Computed values

Calculations on monoclinic PtCuAl2 (space group P2/m) (biaxial ε∥ = -1.5%, (001) plane) with DFT (PBEsol) yield a D(E) averaged from about 0.2 eV below to about 0.2 eV above EF of 0.327 states/eV per atom, a Fermi velocity averaged over the Fermi surface of 7.310 10⁵ m/s, a strain-induced change in total energy of 6.019 meV per atom and an average of the two in-plane principal stresses (tension taken as positive) of -4.474 GPa.

With MACE-MPA-0 (machine-learned potential), we obtain for cubic Cs2KInI6 (space group Fm-3m) (biaxial ε∥ = -2.4%, (001) plane) a volume per atom of 49 A^3/atom.

With r2SCAN meta-GGA, we obtain for Pb2Zn2S3Se (space group P3m1) a computed bandgap of 0.9 eV.

With PBE+D3(BJ), we obtain for hexagonal AlBNP (space group P-6m2) (biaxial ε∥ = +0.75%, (0001) plane) an a-axis length of 3.184 angstrom, a length of lattice vector c of 6.463 angstrom, a density of 2.422 g/cm³, an average distance from each atom to its closest neighbor of 1.839 angstrom, a d_min(N–first shell) of 1.839 angstrom and a longest N–X distance (X = first-shell neighbor) of 1.839 angstrom.

With DFT (PBEsol), we obtain for orthorhombic MnS2 (space group Pnma) a volume per atom of 16 A^3/atom. In the lab, MnS2 (Pa-3) shows a volume of 18.76 Å³/atom (diffraction).

With PET-OMat-S+D3(BJ) (machine-learned potential), we obtain for Na2HCl (space group R-3m) (remark: without LO-TO splitting) a maximum zone-center phonon frequency (no LO-TO splitting) of 695 cm⁻¹.

Calculations on rhombohedral Ba2N (space group R-3m) (pressurized to 0.5 GPa) with DFT (PBE) yield a volume per atom of 35 A^3/atom. Measurements on Ba2N (R-3m) at ambient pressure find a volume of 35.03 Å³/atom (293 K, diffraction).

Calculations on AlSn (space group P-6m2) (-3% uniaxial strain along [0001]) with r2SCAN meta-GGA yield a volume per atom of 24 A^3/atom.